Calculated properties

Calculations on a WNbB2(111) slab [Amm2, #38] with r²SCAN (remark: on the WB side of (111), next to B, Nb and W) yield an E_ads(dissociated H2, adjacent fragments, r2SCAN) of -0.51 eV.
With r²SCAN, we obtain for Al6Co [C2/c, #15] a V/N of 15 A^3/atom.
Calculations on corundum (aluminum(III) oxide) with r2SCAN's harmonic phonons, and in part a learned potential's expansion of a structure that it relaxed and DFT didn't yield a zero-point correction to Eg calculated with r2SCAN phonons of -838 meV, a band gap renormalization at 300 K relative to the static lattice (r2SCAN phonons) of -933 meV and a temperature coefficient of the bandgap dE_g/dT around 300 K using r2SCAN phonons of -0.780 meV/K.
As measured, BePd (Pm-3m) has a volume of 11.13 Å³/atom (diffraction). With r²SCAN, we obtain for B2 BePd [Pm-3m, #221] a V/N of 11 A^3/atom.
Calculations on WSrBa2O6 [C2/m, #12] with G₀W₀@r2SCAN yield a calculated G₀W₀ gap of 4.81 eV.
Calculations on a Ca4GeN4(001) slab [P21/c, #14] with r²SCAN yield a VBM depth below vacuum of 2.3 eV.
With r²SCAN, we obtain for a neutral Pt vacancy defect in PtSrSi [P213, #198] a change in total supercell magnetisation on introducing a vacancy of 0.00 Bohr magnetons.
Calculations on Ti7Zr5O24 [Pc, #7] with r²SCAN yield a D_calc of 5.05 g cm⁻³, a formation energy with respect to competing phases of 13 meV/atom and a cohesive energy (E_coh) of 7.08 eV atom⁻¹.